Na₃AlTe₃ in No. 64 was studied in r2SCAN+rVV10, where its heat of formation equals -0.94 eV per atom.

Within HSE06, KCu₂AsS₄ in No. 152 is found to have a calculated electronic band gap of 2.08 eV.

Within r2SCAN, Cu₂CdTiS₄ in No. 82 is found to have a density of 4.29 g/cm³ and an energy of cohesion of 4.03 eV per atom.

mullite-type Bi₂Ga₄O₉ was studied in r2SCAN+rVV10, where its density equals 7.24 g/cm³, its decomposition energy ΔEd (compound minus competing phases) equals -17 meV per atom and its energy of cohesion equals 4.75 eV per atom.

AsSe2 in C2/m was studied in r2SCAN+rVV10, where its calculated electronic band gap equals 0.72 eV.

Within Boltzmann equation in r2SCAN+rVV10, rock-salt strontium monoselenide in No. 225 (temperature: 300) is found to have an average lattice thermal conductivity at room temperature from the Boltzmann transport equation with r2SCAN of 17.72 W/mK, a worst-direction phonon thermal conductivity kph at room temperature (Boltzmann transport, r2SCAN) of 17.72 W/mK, a highest-to-lowest directional ratio of lattice thermal conductivity κl at room temperature obtained by solving the BTE with r2SCAN force constants of 1.00, an average frequency-normalised phonon linewidth at room temperature (Boltzmann transport, r2SCAN) of 0.66 % and an off-diagonal share of the lattice thermal conductivity at room temperature from r2SCAN Boltzmann transport of 0.48 %.

Within r2SCAN, the (001) CuAlSi₂As₄ surface in No. 82 (remark: may be polar) is found to have a surface energy γ of 0.94 J/m².

the (210) SrPdSi surface in No. 198 was studied in r2SCAN, where its work function Φ equals 3.38 eV.

Within G0W0@r2SCAN (with r2SCAN's spin-orbit coupling added), InAlO₃ in No. 12 is found to have a calculated spin-orbit-corrected G0W0 minimum direct gap of 5.32 eV and a calculated minimum direct gap minus fundamental gap from G0W0 with spin-orbit coupling of 0.12 eV.

Within r2SCAN, Ba₂Ac₂Si₂O₉ in No. 14 is found to have a density of 5.89 g/cm³, a decomposition energy ΔEd (compound minus competing phases) of 37 meV per atom and an energy of cohesion of 6.45 eV per atom.

TlAlS₂ in No. 15 was studied in r2SCAN, where its density equals 4.89 g/cm³, its decomposition energy ΔEd (compound minus competing phases) equals -50 meV per atom and its energy of cohesion equals 3.95 eV per atom.

Mo₁₆Co₁₆Ga₁₅ in No. 217 was studied in r2SCAN, where its shear modulus equals 74 GPa and its tensile modulus equals 198 GPa.

Within PBEsol, FeB-type zirconium monosilicide is found to have a heat of formation of -1.03 eV per atom. When it is measured, the formation enthalpy is -37 kcal/mol (FeB type, 298 K).

Lu₄Pd₂N in No. 227 was studied in r2SCAN, where its heat of formation equals -1.09 eV per atom.

V₅S₈ (pentavanadium octasulfide) in No. 10 was studied in r2SCAN, where its maximum on-site magnetic moment equals 1.82 Bohr magnetons, its μ0M equals 0.43 T, its magnitude of the spin polarization at the Fermi level equals 91 % and its energy by which FM order is favored over the best competing order equals 7 meV per magnetic atom. In experiments on V5S8 (C2/m), the ordered moment is 1.5 μB (for V, neutron diffraction).

V_{O}× in SbB₄As₃O₁₆ in No. 146 was studied in r2SCAN, where its M_tot(with vacancy) − M_tot(pristine) equals 0.00 Bohr magnetons.

Within derived from HSE06, and from the study of self-trapping (r2SCAN, with the carrier's self-interaction removed), with any spin-orbit correction, ordered Mg₁.₅Zn₇.₅GeF₂₀ in No. 1 is found to have a calculated conduction band minimum relative to the small hole polaron level, with any spin-orbit correction to Eg of 1.53 eV.

Within an estimate of Ce³⁺'s light (r2SCAN+U ΔSCF and a learned potential's force constants), LiBaAl₃N₄ in No. 2 is found to have an estimated Ce³⁺ Stokes shift of 0.13 eV and an estimated FWHM of each of the two Ce³⁺ emission bands at room temperature of 145 meV.

Within HSE06, BaSr₁₆Zn₇W₈O₄₈ in No. 2 is found to have a calculated electronic band gap of 4.44 eV.

Within G0W0@r2SCAN, tolovkite (IrSbS) (start: r²SCAN) is found to have a lowest direct Eg^QP (G0W0 from r2SCAN) of 2.19 eV and an energy difference between the lowest direct and fundamental quasiparticle gaps (G₀W₀, r²SCAN starting point) of 0.17 eV.

Li2SrCaMgSiN4 in P21/m was studied in HSEsol, where its heat of formation equals -0.98 eV per atom.

K3Mo4O12 in C2/m was studied in r2SCAN+U, where its magnetic moment per atom equals 0.00 μB per atom.

Within r2SCAN, CsNbTeO₆ in No. 149 is found to have a magnetic moment per atom of 0.00 μB per atom.

CsTh₂I₅ in No. 2 was studied in r2SCAN+rVV10, where its density equals 6.27 g/cm³, its decomposition energy ΔEd (compound minus competing phases) equals 45 meV per atom and its energy of cohesion equals 3.93 eV per atom.

Within revTPSS, interstitial H in TiTaC2 in I41/amd is found to have a change in total magnetic moment of the cell on adding one H atom of 0.00 Bohr magnetons.

Within r2SCAN, Fe₃NiSi₄ in No. 146 is found to have a magnetic moment per atom of 0.27 μB per atom.

the (103) Y₂BiO₂ surface in No. 139 was studied in r2SCAN (remark: on (103), next to O and Y), where its EFS(H₂ dissociation, adjacent fragments, r²SCAN) equals 0.37 eV.

Within r2SCAN, Ba₂La₂Cu₅Au in No. 164 is found to have a volume per atom of 27.2 A^3/atom.

Within r2SCAN, of the electrons alone, at long wavelengths, bastnaesite lanthanum carbonate fluoride is found to have a refraction index of 1.779 and an optical anisotropy Δn of 0.105.

Tl₂Si₂Se₅ in No. 63 was studied in r2SCAN, where its calculated electronic band gap equals 1.87 eV.

ZnTcO₃F₃ in No. 31 was studied in r2SCAN+rVV10, where its heat of formation equals -1.95 eV per atom.

Within HSE06, Zn₂Ta₂NF₁₁ in No. 5 is found to have a magnetic moment per atom of 0.00 μB per atom.